Calculated properties

- In$_2$AlP$_2$As (space group No. 119): GFN1-xTB (tight binding) bulk modulus 66 GPa
- L12 NbRh$_3$: r2SCAN bulk modulus 274 GPa
- RuSe$_2$ (space group No. 205): PET-OMAD-S (machine-learned potential) bulk modulus 144 GPa
- zinc blende BP: PBEsol bulk modulus 169 GPa [lab value: bulk modulus = 173 GPa (zinc blende, elastic measurements)]
- TiW$_2$ (space group No. 139): r2SCAN bulk modulus 222 GPa
- ordered Ga$_{0.5}$Al$_{0.5}$N (space group No. 166): PBEsol bulk modulus 248 GPa
- CaB$_6$ (space group No. 221): PBEsol bulk modulus 153 GPa [lab value: bulk modulus = 170 GPa (powder, synchrotron XRD in a diamond anvil cell at room temperature)]
- marcasite FeS2 (space group Pnnm): PBEsol bulk modulus 174 GPa [lab value: bulk modulus = 146.5 GPa (marcasite, 298 K, DAC XRD compression)]
- cubic CdS (space group No. 216): PBE bulk modulus 54 GPa [lab value: CdS (P63mc): bulk modulus = 59 GPa]
- TiSiSe (space group No. 129): LDA bulk modulus 135 GPa
- GaBPSb (space group No. 156): PBEsol bulk modulus 92 GPa
- YCuAs$_2$ (space group No. 129): PBEsol bulk modulus 100 GPa
- SnPbTe2 (space group P4/mmm): PBE bulk modulus 41 GPa
- IrCu (space group P4/mmm): PBE bulk modulus 228 GPa
- In$_2$NP (space group No. 156): PBEsol bulk modulus 86 GPa
- AlSb, -1.5% biaxial strain in the (110) plane: PBEsol bulk modulus 58 GPa [lab value: unstrained AlSb (zincblende, F-43m): bulk modulus = 58.2 GPa]
- AlB$_2$N$_2$P (space group No. 119): SevenNet-0 (machine-learned potential) (remark: doubtful: it relaxed to a cell whose proportions differ from the given one's by over 8%) bulk modulus 194 GPa
- B2 CuPd: PET-OMat-S (machine-learned potential) bulk modulus 151 GPa
- corundum-type Ga$_2$O$_3$, at 12 GPa: PBEsol bulk modulus 271 GPa [lab value: Ga2O3 (R-3c) at ambient pressure: bulk modulus = 220 GPa (powder, synchrotron X-ray diffraction in a diamond-anvil cell)]
- ordered Cs$_{0.25}$K$_{0.75}$Cl (space group No. 221): PBE bulk modulus 15 GPa
- CSi5 (space group I-4m2): PET-OMAD-S (machine-learned potential) bulk modulus 113 GPa
- LiF (space group Fm-3m): PET-OMAD-S (machine-learned potential) bulk modulus 86 GPa [lab value: bulk modulus = 67.1 GPa]
- ZrPtGe (space group No. 216), -2% biaxial strain in the (111) plane: PBEsol bulk modulus 177 GPa
- c-BN: PBEsol bulk modulus 387 GPa [lab value: bulk modulus = 400 GPa (zinc blende, Brillouin scattering)]